{"compound": "HfZr₃", "space_group": "P6/mmm, #191", "method": "r2SCAN meta-GGA", "mean atomic volume [Å³/atom]": 22.8}
{"compound": "Sc₄NiIr₂", "space_group": "R-3m, #166", "method": "r2SCAN meta-GGA", "ρ [g/cm3]": 8.08, "E_hull (compound itself excluded from the hull) [meV per atom]": -9, "E_coh per atom [eV per atom]": 5.83, "density of states at the Fermi level [per eV per atom]": 0.51}
{"compound": "RbPt₄Ga₄", "space_group": "I4/m, #87", "method": "r2SCAN meta-GGA", "modulus of elasticity in shear [GPa]": 15, "E [GPa]": 43}
{"compound": "Sr₃AgSn₁₂O₁₆", "space_group": "P1, #1", "method": "r2SCAN meta-GGA", "modulus of elasticity in shear [GPa]": 15, "E [GPa]": 37}
{"compound": "Hf₃Ge", "space_group": "P4₂/n, #86", "method": "r2SCAN meta-GGA", "minimum swap energy ΔE_swap over pairs of unlike atoms [eV]": 3.27}
{"compound": "CuSc₈Al₇F₄₈", "space_group": "P-1, #2", "method": "r2SCAN meta-GGA", "bulk modulus B0 [GPa]": 25}
{"compound": "Pb4Zr3TiO12", "space_group": "I4mm", "method": "HSE06 hybrid DFT", "magnetization M [Bohr magnetons per atom]": 0.00}
{"compound": "BaAg2Sn2", "space_group": "I4/mmm", "method": "r2SCAN meta-GGA", "enthalpy of formation [eV per atom]": -0.43}
{"compound": "Sr2PtZn3", "space_group": "Cm", "method": "r2SCAN meta-GGA", "average formation energy E_f for a vacancy set [eV]": 0.85}
{"compound": "nickel(II) aluminate", "space_group": "Fd-3m, #227", "method": "r2SCAN meta-GGA", "maximum local magnetic moment [μ_B]": 1.61, "spontaneous magnetization [T]": 0.00, "energy advantage of parallel spin alignment over the best alternative arrangement [meV per magnetic atom]": -9}
{"compound": "geikielite (magnesium titanium trioxide)", "space_group": "R-3, #148", "method": "GGA-PBEsol", "bulk modulus B0 [GPa]": 173, "experiment": "bulk modulus = 161 GPa (single crystal, high-pressure single-crystal X-ray diffraction)"}
{"compound": "Cu2GaAlS4", "space_group": "I-4", "system": "(110) surface", "method": "r2SCAN meta-GGA", "γ_surf [J/m²]": 0.59}
{"compound": "(20-21)-oriented NdPt₃Al₂ surface", "space_group": "P6/mmm, #191", "method": "r2SCAN meta-GGA", "γ_surf [J/m²]": 1.53}
{"compound": "(010)-oriented Pr₂GaTe surface", "space_group": "Cmcm, #63", "method": "r2SCAN meta-GGA", "γ_surf [J/m²]": 0.29}
{"compound": "HfCuSi", "space_group": "Pnma, #62", "method": "r2SCAN meta-GGA", "ρ [g/cm3]": 9.98, "E_hull (compound itself excluded from the hull) [meV per atom]": -37, "E_coh per atom [eV per atom]": 5.61, "density of states at the Fermi level [per eV per atom]": 0.39}
{"compound": "Ca₂MgBi₂", "space_group": "Cmc2₁, #36", "method": "HSEsol", "magnetization M [Bohr magnetons per atom]": 0.00}
{"compound": "Ti₄GeSi₇", "space_group": "P-1, #2", "method": "r2SCAN meta-GGA", "calculated electronic band gap [eV]": 0.00}
{"compound": "TiTe₅", "space_group": "Cmcm, #63", "method": "r2SCAN+D4", "modulus of elasticity in shear [GPa]": 11, "E [GPa]": 28}
{"compound": "CdAsP", "space_group": "I212121", "system": "(100) surface", "method": "r2SCAN+rVV10", "VBM depth below vacuum (semi-local functional) [eV]": 5.16, "electron affinity χ from a semilocal functional [eV]": 4.34}
{"compound": "CaNiGa4", "space_group": "Cmcm", "system": "(112) surface", "method": "RPBE", "ΔE_CO* (RPBE) [eV]": -1.39}
{"compound": "Sc₃SiS₂", "space_group": "C2/m, #12", "method": "r2SCAN meta-GGA", "enthalpy of formation [eV per atom]": -1.70}
{"compound": "Zr₄PbC₂", "space_group": "Cmcm, #63", "method": "r2SCAN meta-GGA", "ρ [g/cm3]": 8.02, "E_hull (compound itself excluded from the hull) [meV per atom]": 91, "E_coh per atom [eV per atom]": 6.53, "density of states at the Fermi level [per eV per atom]": 0.38}
{"compound": "In₄As₃P", "space_group": "I-42m, #121", "method": "r2SCAN+rVV10", "mean atomic volume [Å³/atom]": 27.4}
{"compound": "NiGeF₆", "space_group": "R-3, #148", "method": "r2SCAN meta-GGA", "calculated electronic band gap [eV]": 3.45}
{"compound": "KRh4Ge6", "space_group": "I-42m", "method": "r2SCAN meta-GGA", "ρ [g/cm3]": 7.51, "E_hull (compound itself excluded from the hull) [meV per atom]": 87, "E_coh per atom [eV per atom]": 4.54, "density of states at the Fermi level [per eV per atom]": 0.21}
{"compound": "Ni₂Pt₃", "space_group": "P-1, #2", "system": "Al interstitial (Alᵢ)", "method": "r2SCAN meta-GGA", "remark": "with one Ni atom pushed out of its site, with the framework broken", "Al binding energy (one added atom) [eV]": -0.38}
{"compound": "dirubidium pentafluoroaluminate", "space_group": "P4/mmm, #123", "method": "HSE06 hybrid DFT", "calculated electronic band gap [eV]": 8.33}
{"compound": "Ti₃PtN", "space_group": "Cmcm, #63", "method": "r2SCAN meta-GGA", "enthalpy of formation [eV per atom]": -1.32}
{"compound": "Y₂Zr₂N₃", "space_group": "R-3m, #166", "method": "r2SCAN meta-GGA", "weighted surface energy of the Wulff shape [J/m²]": 1.224, "fractional area of the dominant set of symmetry-equivalent faces on the Wulff polyhedron [%]": 97, "Wulff shape flatness": 1, "Wulff shape elongation": 1.12, "sphericity of the equilibrium crystal shape": 0.81, "formation energy at a particle size of 5 nm [eV per atom]": -1.490}
{"compound": "Zn₄TeSe₃", "space_group": "R3m, #160", "method": "r2SCAN with spin-orbit coupling", "r2SCAN spin splitting at the valence band maximum [meV]": 0.000, "linear spin-splitting coefficient at the valence band maximum (r2SCAN) [eV Å]": 0.00, "Rashba character of the spin texture around the valence band maximum in r²SCAN [%]": 0.00, "conduction-band-edge spin splitting calculated with r²SCAN [meV]": 0.000, "r2SCAN k-linear spin-splitting coefficient at the CBM [eV Å]": 0.08}
{"compound": "ilmenite cadmium metatitanate", "method": "r2SCAN+rVV10", "magnetization M [Bohr magnetons per atom]": 0.00}
{"compound": "lithium zirconium oxide", "space_group": "C2/m, #12", "method": "r2SCAN meta-GGA", "modulus of elasticity in shear [GPa]": 45, "E [GPa]": 117}